Calculated properties

crystal & space group & method & result & measured \\
\hline
monazite lanthanum phosphate & - & r²SCAN+rVV10 & V/N 12.7 Å^3/atom & volume = 12.79 Å³/atom (diffraction) \\
rock-salt cesium hydride & Fm-3m & vdW-DF-cx & V/N 31.1 Å^3/atom & volume = 32.40 Å³/atom (diffraction) \\
beta-GaS & P63/mmc & PBE+D3 & compression modulus 34 GPa & bulk modulus = 37 GPa \\
YbNaP2S6 & P-1 & r²SCANh & V/N 22.4 Å^3/atom & - \\
Cs2W3O12Te & P6_3 & r²SCAN0 & isotropic shear modulus 30.7 GPa; isotropic Young's modulus 78.6 GPa; effective isotropic Poisson ratio 0.279; C11 164 GPa; C12 70.3 GPa; C13 30.2 GPa & - \\
LiH (lithium hydride) & Fm-3m & B3LYP & isotropic shear modulus 41.9 GPa; isotropic Young's modulus 90.7 GPa; effective isotropic Poisson ratio 0.0829; C11 75.6 GPa; C12 16.6 GPa; C13 16.6 GPa & shear modulus = 35.9 GPa (polycrystal, 298 K, 6Li isotope, ultrasound), Young's modulus = 77.6 GPa (powder, ultrasonic pulse-echo), Poisson's ratio = 0.106 (isotropic average of measured elastic constants), C11 = 67.2 GPa (B1, single crystal, 298 K), C12 = 14.8 GPa (NaCl type, single crystal, 298 K, 7Li isotope, ultrasonic) \\
Pb2VO2(SeO3)2Cl & P21 & r²SCAN0 & lattice parameter a 8.384 Å; b lattice parameter 5.269 Å; c 10.792 Å; β 112.43 degrees & a = 8.333, b = 5.317, c = 10.71 Å (single crystal, 293 K, single-crystal X-ray diffraction, on the paper's own axes) \\
hawleyite (cadmium sulphide) & - & SCAN & lattice parameter a 5.859 Å & a = 5.82 Å (zincblende, 300 K) \\